First-principles data

According to PBEsol, PtNi$_{3}$GeSi$_{3}$ (space group Pm, monoclinic) ((010) biaxial strain, ε = +1.5%) has a volume of 13.1 Å³ per atom.
At the PBE+U level, MnZnO$_{2}$ (space group Pmc2$_{1}$, orthorhombic) ((001) biaxial strain, ε = -3%) shows a largest spin moment on one atom of 4.472 μB.
At the r2SCAN level, NaMg$_{4}$LaSb$_{4}$ (space group P2/m, monoclinic) shows a hole mass (harmonic mean over directions) of 0.277 m_e.
At the PBE level, BiSc2AlO6 (space group R3) (on the lattice of BiFe2AlO6) shows an electron effective mass of 0.86 electron masses.
At the PBEsol level, a sheet of MoSTe (remark: doubtful) shows an electron affinity of 4.76 eV.
According to PET-OMat-S (machine-learned potential), TaWCo$_{6}$ (space group P$\bar{6}$m2, hexagonal) (-3% axial strain in the [0001] direction) has an energy relative to the unstrained cell of 13.66 meV/atom and a uniaxial stress, positive in tension of -12.72 GPa.
According to PBEsol, ScIn$_{2}$GaO$_{6}$ (space group R3, rhombohedral) ((0001) biaxial strain, ε = -0.75%) has a volume of 11.6 Å³ per atom.
At the HSE06@PBE level, BaPbZr$_{2}$O$_{6}$ (space group Pmm2, orthorhombic) shows a calculated band gap of 4.88 eV.
At the rigid-ion Morse (force field) level, pyrochlore Gd$_{2}$Sn$_{2}$O$_{7}$ ((001) biaxial strain, ε = -4.5%) shows a volume of 12.6 Å³ per atom.
According to r²SCAN+SOC, ThCoGa$_{4}$ (space group Cmcm, orthorhombic) (-3% axial strain in the [001] direction) has a volume of 17.4 Å³ per atom.
In the lab, unstrained RbCl (Fm-3m) shows a volume of 35.63 Å³/atom (diffraction). According to PBE, rock-salt RbCl (space group Fm$\bar{3}$m, cubic) ((001) biaxial strain, ε = +1.5%) has a volume of 38.5 Å³ per atom.
At the PBE level, ordered In$_{0.5}$Ga$_{1.5}$O$_{3}$ (space group Cm, monoclinic) ((010) in-plane biaxial strain of -3%, no out-of-plane cell relaxation) shows a mean in-plane stress, positive in tension of -11.14 GPa.